Simulation summary

Mg2GeSiO6 in Cc; WC; mean electron effective mass 0.41 m_e
TaWN<sub>2</sub> in P4/mmm, no. 123; optB88-vdW; formation energy -0.5 eV/atom
KNaGeAs<sub>2</sub> in Ima2, no. 46, (001) biaxial strain, ε = -1.5%; WC; volume 28 Å³/atom
barium titanate (BaTiO<sub>3</sub>) in C222<sub>1</sub>, no. 20, +1.5% uniaxial deformation along [001]; PBEsol0; theoretical band gap 4.4 eV; vs measured: BaTiO3 (P4mm): band gap = 3.3 eV (n-type)
LiAg<sub>7</sub> in Fm-3m, no. 225, strained +4.5% in shear between [001] and [110]; DFT-LDA; energy relative to the unstrained cell 5.952 meV/atom; shear stress 2.752 GPa
CrTiCN in Cm, +2.4% biaxial strain in the (001) plane, other dimensions held; DFT (PBEsol); mean distance to the nearest neighbour 2.087 Å; shortest distance from Ti to its first shell of neighbours 2.116 Å; longest distance from Ti to its first shell of neighbours 2.143 Å
NaCuCl<sub>2</sub> in P4/mmm, no. 123; B3LYP; theoretical band gap 2.5 eV
SnSSe in Cc; PBE+D3(BJ); lowest optical phonon at the zone centre (negative if imaginary) 45.22 cm⁻¹
PZT 50/50 (Pb<sub>2</sub>ZrTiO<sub>6</sub>) in P4mm, no. 99, (001) biaxial strain, ε = +1.2%; DFT (r2SCAN); hole mass (harmonic mean over directions) 0.574 m_e
AlGaN<sub>2</sub> in P4/mmm, no. 123, +0.5% uniaxial deformation along [110]; DFT (PBEsol); volume 9 Å³/atom
β-Fe<sub>2</sub>PO<sub>5</sub>; DFT (r2SCAN); lattice constant a 5.341 Å; lattice constant c 12.48 Å; density 4.152 g/cm³; mean distance to the nearest neighbour 1.726 Å; shortest distance from P to its first shell of neighbours 1.529 Å; longest distance from P to its first shell of neighbours 1.529 Å; vs measured: a = 5.336, c = 12.457 Å (293 K, diffraction); Fe2PO5 (Pnma): density = 4.18 g/cm³ (single crystal, direct density measurement)
Cs<sub>2</sub>PbClF<sub>6</sub> in Fm-3m, no. 225; DFT-LDA; density of states within about 0.2 eV of the Fermi level 0.764 states/eV per atom